Computed values

Formula	Space group	Case	expt.	Theory	Remark	Result
chalcostibite CuSbS2	Pnma	-	formation enthalpy = -126.9 kJ/mol, or -0.3288 eV/atom (powder, 298 K, EMF with a Cu+ solid electrolyte)	r²SCAN	-	E_form -0.3 eV atom⁻¹
TiPtAu	-	film, in (001) orientation,, ≈8-Å-thick layer with the outermost Au substituted by Zn, indices in the ordered crystal's lattice basis	-	BEEF-vdW	-	density of electronic states g(E) within roughly 0.2 eV on either side of the Fermi level 0.702 states/eV per atom
Hf6RuAl2	P-62m	neutral Ru-on-Al antisite, 27-atom cell	-	AM05	-	density of electronic states g(E) within roughly 0.4 eV on either side of the Fermi level 0.998 states/eV per atom
Sc3Pd2In4	P-6	neutral Sc-on-In antisite (9-fold site), 27-atom cell	-	HSEsol	-	density of electronic states g(E) within roughly 0.4 eV on either side of the Fermi level 0.379 states/eV per atom
TaTi2Sn2Se10	P3m1	P substituting for Se (site 9 of 10), 1 in 30	-	TM	-	density of electronic states g(E) within roughly 0.4 eV on either side of the Fermi level 0.379 states/eV per atom
anticotunnite lithium oxide	-	(001) surface, 5.8 Å slab	-	EV93	-	computed minimum direct band gap 1.954 eV
PtV2Te6	-	tellurium-site arsenic (As_Te) (next to 1 Pt and 2 V) in a sheet, substitution level 1/18	-	PBEsol	-	density of electronic states g(E) within roughly 0.4 eV on either side of the Fermi level 0.608 states/eV per atom; spin polarisation in the vicinity of the Fermi level -7.24 %; maximum site-projected spin moment 0.937 μB
GeSiCSn	No. 6	neutral carbon monovacancy (V_C) (next to 1 Si), 32 atoms per supercell	-	PBEsol	-	density of electronic states g(E) within roughly 0.4 eV on either side of the Fermi level 0.207 states/eV per atom
Fe2NiAs	No. 139	(100) surface, 7.0 Å slab	-	LDA	-	magnetic moment 1.5 Bohr magnetons per atom
V3GaO8	Cm	Ti substituting for V (site 1 of 3), 16.7% Ti	-	vdW-DF	doubtful: the cells may differ in a second way, such as a distortion that only some of them made, so their differences needn't come from the stated change	computed E_gap (HOMO-LUMO) 0.054 eV
Ag7In6	R-3m	-	-	BEEF-vdW	doubtful	density of electronic states g(E) within roughly 0.4 eV on either side of the Fermi level 0.347 states/eV per atom
K2Hf2Br5Cl	No. 38	-	-	MACE-MPA-0 (machine-learned potential)	-	highest Gamma-point phonon wavenumber of the calculated cell 183.8 1/cm
Mg5Zn3O8	P2/m	Ga substituting for Mg (site 3 of 3), 1 in 10	-	PET-OMat-S+D3(BJ) (machine-learned potential)	-	substitution energy E_sub 4.2 eV
CoCu3Al6	No. 156	(11-20) surface, 4.1 Å slab	-	SevenNet-0 (machine-learned potential)	-	E_surf 1.1 J/m2
CaAg3Ga2	P6/mmm	neutral Ga-on-Ag antisite, 36-atom cell, from the pure elements	-	HSE06	doubtful: it includes the strain energy of another functional's geometry	energy of formation 0.0 eV
Ba2RhNi2	R-3m	(10-10) surface, 3.7 Å film	-	r²SCAN	doubtful: a label or description may not fit the structure that was computed	density of electronic states g(E) within roughly 0.2 eV on either side of the Fermi level 0.915 states/eV per atom; spin polarisation in the vicinity of the Fermi level -19.25 %; maximum site-projected spin moment 0.757 μB
CaLaAgSe3	No. 11	selenium-site sulfur (S_Se) (next to 1 Ag), substitution level 1/12	-	HSE06	-	computed largest spacing between adjacent energy levels near the Fermi level 1.589 eV; computed E_gap (HOMO-LUMO) 1.589 eV
SrCaRu4Ga10	C2/m	-	-	HSE06	-	density of electronic states g(E) within roughly 0.4 eV on either side of the Fermi level 0.391 states/eV per atom; highest Gamma-point phonon wavenumber of the calculated cell 325.2 1/cm
AuCu2Zn	I-4m2	-	-	PBEsol	-	second-order elastic constant C13 141.1 GPa; second-order elastic constant C33 188.1 GPa; second-order elastic constant C44 59.09 GPa; VRH Poisson's ratio 0.383; longitudinal wave velocity of the polycrystalline aggregate 4.146 km/s; polycrystalline shear wave velocity 1.803 km/s
pentavanadium octasulfide (V5S8)	No. 12	sulfur-site rhodium (Rh_S) (site 1 of 3), substitution level 1/16	-	r2SCAN+D3(BJ)	doubtful: it includes the strain energy of another functional's geometry	substitution energy E_sub 3.0 eV
HfNiAl	No. 189	nickel-site silver (Ag_Ni) (6-fold site), substitution level 1/9	-	PBEsol	-	density of electronic states g(E) within roughly 0.4 eV on either side of the Fermi level 0.476 states/eV per atom
In4GaAl3N8	No. 8	neutral nitrogen monovacancy (V_N) (site 3 of 8), 32 atoms per supercell	-	PBEsol	-	computed largest spacing between adjacent energy levels near the Fermi level 1.330 eV; computed E_gap (HOMO-LUMO) 0.000 eV
Hf2NbB6	P6/mmm	-	-	r²SCAN	-	density of electronic states g(E) within roughly 0.4 eV on either side of the Fermi level 0.207 states/eV per atom; Hill shear modulus 233.3 GPa; Young's modulus (Voigt–Reuss–Hill average) 544.6 GPa; second-order elastic constant C11 612.1 GPa; second-order elastic constant C12 84.05 GPa; second-order elastic constant C13 158.2 GPa
In2Al5GaP6Sb2	Cm	-	-	PET-OMAD-S (machine-learned potential)	-	E_form -0.3 eV atom⁻¹
Zr3AlC	No. 63	neutral carbon monovacancy (V_C), vs. pure elements, 30 atoms/cell	-	MACE-MPA-0 (machine-learned potential)	-	energy of formation 2.4 eV
CoNi	No. 12	(001) surface, 15.1 Å slab	-	r²SCAN	doubtful: it includes the strain energy of another functional's geometry	E_surf 2.4 J/m2
CaPtAs	No. 187	-	-	AM05	doubtful	density of electronic states g(E) within roughly 0.4 eV on either side of the Fermi level 0.419 states/eV per atom
Pd4Ag5	No. 139	(001) surface, 4.0 Å slab	-	PET-OMAD-S (machine-learned potential)	-	E_surf 1.4 J/m2
BaPdAg	No. 187	silver-site cadmium (Cd_Ag), substitution level 1/12	-	r²SCAN	-	a 4.684 angstrom; lattice constant c 4.400 angstrom; mean distance between the dopant and its 3 nearest neighbours 2.685 angstrom; per-atom volume change ΔV/V0 0.553 %
MgPt6Bi	No. 123	-	-	r²SCAN	-	density of electronic states g(E) within roughly 0.4 eV on either side of the Fermi level 0.505 states/eV per atom
MgSn3PbSe5	No. 8	-	-	HSE06	-	computed band gap 0.4 eV
LaZnHfAs3	No. 11	neutral zinc self-interstitial (Zn_i), vs. pure elements, 24 atoms/cell	-	r²SCAN	-	energy of formation 0.8 eV